KBi2 (I4_1/amd) (under +3.6% of biaxial strain in the (001) plane) was studied in PBEsol+D3(BJ) (remark: doubtful), where its near-Fermi-level density of states (DOS, window half-width ≈ 0.4 eV) equals 0.496 states/eV per atom.
Within PBEsol, a (10-10) film of LiCl (about 14 Å thick, with Br for the outermost Cl) is found to have an EA of 2.11 eV.
Within PBEsol, Li2TaNbO6(11-20) (R-3) (10.3 Å film) is found to have an E_surf of 1.11 J m-2.
SiC (P63/mmc) was studied in LDA, where its cell volume per atom equals 8.1 Å3/atom. Experimentally, SiC (R3m) has a volume of 10.36 Å³/atom (diffraction).
Within r2SCAN, a substitutional Ge impurity at the Si site (site 1 of 2) in PtPdSi2 (P2_1/m) (under -3% of biaxial strain in the (010) plane (on the ordered crystal's own axes), 6.25% Ge) is found to have a near-Fermi-level density of states (DOS, window half-width ≈ 0.4 eV) of 0.214 states/eV per atom.
Within PET-OMAD-S (machine-learned potential), TiVC2(110) (P4/mmm) (4.2 Å film) is found to have an E_surf of 1.75 J m-2.
In4ScAlAs4N2 (P3m1) was studied in PBEsol, where its near-Fermi-level density of states (DOS, window half-width ≈ 0.4 eV) equals 0.110 states/eV per atom and its mixing energy relative to In4ScAlN6 and In4ScAlAs6 in the P3m1 structure equals 164.2 meV/atom.
Within PBE, CuSn4(010) (Ccce) (18.1 Å film) is found to have a near-Fermi-level density of states (DOS, window half-width ≈ 0.2 eV) of 0.512 states/eV per atom.
A substitutional Sb impurity at the Cd site in CdInAlO4 (Imma) (1 in 4) was studied in PW91 (remark: doubtful: it includes the strain energy of another functional's geometry), where its substitution energy E_sub equals 1.76 eV.
Within PET-OMat-S (machine-learned potential), a sheet of Mo3Te5Se (remark: doubtful: the cell and its end members may not have kept one structure) is found to have a ΔE_mix vs. isostructural 2D MoTe2 and 2D MoSe2 of 7.947 meV/atom.
A substitutional As impurity at the Sn site in Si4Ge3Sn (P3m1) (1 in 4) was studied in MACE-MPA-0 (machine-learned potential), where its substitution energy E_sub equals -0.28 eV.
Within vdW-DF-cx, a (11-20)-oriented slab of LaLuO3 (about 8 Å thick (on the ordered crystal's own axes)) is found to have a calculated direct gap Eg,dir of 2.851 eV.
A substitutional Sc impurity at the Ti site (site 1 of 2) in Ti4Si3Ge (Cmmm) (25% Sc) was studied in PBE, where its near-Fermi-level density of states (DOS, window half-width ≈ 0.4 eV) equals 0.719 states/eV per atom.
PbGe7 (P3m1) was studied in PBEsol (remark: doubtful), where its near-Fermi-level density of states (DOS, window half-width ≈ 0.4 eV) equals 0.123 states/eV per atom.
A substitutional Mg impurity at the Sb site (next to 3 Se and 3 Te) in Sb2SeTe2 (R3m) (1 in 14) was studied in PET-OMat-S+D3(BJ) (machine-learned potential), where its substitution energy E_sub equals -1.73 eV.
Fe2TeSO8F2 (C2) was studied in PBE (remark: not the ground state), where its magnetization M equals 0.71 μB/atom.
Within r2SCAN, a neutral vacant N site in WTiN2 (P-3m1) (36-atom cell, from the pure elements) (remark: doubtful: it includes the strain energy of another functional's geometry) is found to have a formation energy of 3.49 eV.
wolframite-type ScTaO4(010) (11.4 Å film) was studied in MACE-MPA-0+D3(BJ) (machine-learned potential), where its E_surf equals 1.09 J m-2.
Within r²SCAN+D3(BJ), a 2D form of TiMoTe4 (Pmn2_1) (2 layers) is found to have a cleaving energy of 0.58 J m-2.
HfSiC2 (R3m) was studied in PET-MAD-S 1.6 (machine-learned potential), where its E_f equals -0.14 eV per atom.
D022 VNi3(100) (I4/mmm) (5.3 Å film) was studied in PBE, where its near-Fermi-level density of states (DOS, window half-width ≈ 0.2 eV) equals 1.475 states/eV per atom.
Within vdW-DF-cx, the neutral Li interstitial in Cu2O (Pn-3m) (24-atom cell, O-rich) (remark: doubtful: it includes the strain energy of another functional's geometry) is found to have a formation energy of -0.51 eV.
Within PW91, CsKY2Cd2N4 (I-42m) (remark: doubtful: the gap is so narrow that the bands may be inverted) is found to have a hole effective mass mh* harmonically averaged over directions of 1.847 mₑ.
Within LDA, zinc blende CdS(110) (6.2 Å film) (remark: doubtful: it includes the strain energy of another functional's geometry) is found to have an E_surf of 0.56 J m-2.